{"compound": "molybdenum monoarsenide", "space_group": "I41md, No. 109", "method": "r²SCAN", "near-Fermi-level density of states (DOS, window half-width ≈ 0.2 eV) [states/eV per atom]": 0.663, "mean Fermi speed [10⁵ m/s]": 3.611}
{"compound": "Pb4Se3Te", "space_group": "P4mm", "method": "SevenNet-0 (machine-learned potential)", "remark": "doubtful: it includes the strain energy of another functional's geometry", "enthalpy of formation [eV/atom]": -0.53}
{"compound": "niobium diantimonide", "space_group": "C2/m, No. 12", "experimental value": "a = 10.23, b = 3.63 Å (monoclinic marcasite-type, ceramic, 300 K, powder XRD, on the paper's own axes), density = 8.22 g/cm³ (monoclinic)", "method": "r²SCAN", "unit-cell parameter a [angstrom]": 10.29, "lattice parameter b [angstrom]": 3.675, "length of lattice vector c [angstrom]": 8.397, "density [g/cc]": 8.138, "average nearest-neighbour interatomic distance [angstrom]": 2.864, "conventional unit cell angle β [deg]": 120.1}
{"compound": "CuV2O6", "space_group": "C2/m", "method": "GGA-PBE", "magnetic moment [μ_B/atom]": 0.11}
{"compound": "rock-salt strontia", "experimental value": "formation enthalpy = -592 kJ/mol, or -3.068 eV/atom (298 K, Kubaschewski thermochemical tables)", "method": "SevenNet-l3i5+D3(BJ) (machine-learned potential)", "enthalpy of formation [eV/atom]": -2.87}
{"compound": "orthorhombic Ba2SiO4", "space_group": "Pnma", "system": "+0.75% biaxial strain in the (010) plane", "experimental value": "unstrained Ba2SiO4 (Pnma): volume = 15.84 Å³/atom (diffraction)", "method": "GGA-PBEsol", "volume per atom [Å^3/atom]": 15.8}
{"compound": "ordered Li2ZnSi0.5Ge0.5O4", "space_group": "Pm, No. 6", "method": "r²SCAN", "remark": "doubtful: it includes the strain energy of another functional's geometry", "enthalpy of formation [eV/atom]": -2.27}
{"compound": "GeSi2N4", "space_group": "Pm", "method": "HSE06@PBE", "calculated band gap Eg [eV]": 4.86}
{"compound": "Na4CuPdF8", "space_group": "P-1, No. 2", "system": "+2.4% (001) biaxial strain", "method": "HSE", "highest spin moment of any atom [μ_B]": 0.811}
{"compound": "ordered GaTe0.5Se0.5", "space_group": "P-6m2, No. 187", "method": "DFT-LDA", "remark": "doubtful: it includes the strain energy of another functional's geometry", "enthalpy of formation [eV/atom]": -0.38}
{"compound": "CrNbO4", "space_group": "Cmmm", "method": "GGA-PBE", "near-Fermi-level density of states (DOS, window half-width ≈ 0.2 eV) [states/eV per atom]": 0.177, "spin polarization around the Fermi energy [%]": 88.20, "highest spin moment of any atom [μ_B]": 2.283}
{"compound": "Pb2Si", "space_group": "Imm2", "method": "GGA-PBEsol", "enthalpy of formation [eV/atom]": 0.44}
{"compound": "rutile magnesium fluoride", "system": "-3.6% (001) biaxial strain", "experimental value": "unstrained MgF2 (P42/mnm): volume = 10.73 Å³/atom (diffraction)", "method": "GGA-PBEsol", "volume per atom [Å^3/atom]": 10.5}
{"compound": "PtNi5Ge2Si4", "space_group": "Pm, No. 6", "system": "+1.5% (010) biaxial strain", "method": "GGA-PBEsol", "unit-cell parameter a [angstrom]": 5.786, "lattice parameter b [angstrom]": 3.240, "length of lattice vector c [angstrom]": 7.996, "density [g/cc]": 8.287, "average nearest-neighbour interatomic distance [angstrom]": 2.365, "minimum first-shell coordination distance d_min of Si [angstrom]": 2.307}
{"compound": "B2NP", "space_group": "Ima2, No. 46", "method": "GGA-PBEsol", "remark": "doubtful: it includes the strain energy of another functional's geometry", "enthalpy of formation [eV/atom]": -0.37}
{"compound": "zinc silicon nitride", "space_group": "P3m1, No. 156", "system": "under 4.5 GPa", "method": "DFT-LDA", "volume per atom [Å^3/atom]": 9.9}
{"compound": "AuHgPb8", "space_group": "C222", "system": "-3% biaxial strain in the (010) plane", "method": "vdW-DF-cx", "remark": "doubtful", "total DOS at the Fermi energy [states/eV per atom]": 0.407}
{"compound": "ordered Cd0.25Zn0.75S", "space_group": "P3m1, No. 156", "system": "-1% (0001) biaxial strain", "experimental value": "Cd0.25Zn0.75S (alloy, P63mc): band gap = 3.2 eV (film, optical absorption)", "method": "PW91", "calculated lowest direct band-gap energy E_dir [eV]": 1.588}
{"compound": "ZrTiO4", "space_group": "P-4m2", "system": "at 2 GPa", "experimental value": "ZrTiO4 (alloy, Pbcn) at ambient pressure: band gap = 3.65 eV (diffuse reflectance at room temperature)", "method": "GW (G0W0 from LDA)", "calculated lowest direct band-gap energy E_dir [eV]": 3.937}
{"compound": "L12 Fe3Ga", "space_group": "Pm-3m", "experimental value": "volume = 12.67 Å³/atom (diffraction)", "method": "GGA-PBEsol", "volume per atom [Å^3/atom]": 11.8}
{"compound": "RhNiCu", "space_group": "P3m1, No. 156", "method": "SevenNet-0 (machine-learned potential)", "remark": "without LO-TO splitting", "ω_max(Γ) [cm-1]": 253}
{"compound": "MnFe2NiGe2", "space_group": "P3m1, No. 156", "method": "MACE-MPA-0 (machine-learned potential)", "single-crystal elastic constant C44 [GPa]": 43.06}
{"compound": "rutile-type silicon dioxide", "system": "+3% [110] uniaxial strain", "experimental value": "unstrained SiO2 (P42/mnm): optical gap = 8.75 eV (single crystal, 290 K, optical absorption threshold)", "method": "r²SCAN", "calculated lowest direct band-gap energy E_dir [eV]": 5.770}
{"compound": "Na2In2GeS6", "space_group": "Cc, No. 9", "system": "+0.75% [100] uniaxial strain", "experimental value": "unstrained Na2In2GeS6 (Cc): band gap = 3.17 eV (powder, 298 K, UV-vis diffuse reflectance)", "method": "DFT-LDA", "calculated lowest direct band-gap energy E_dir [eV]": 2.040}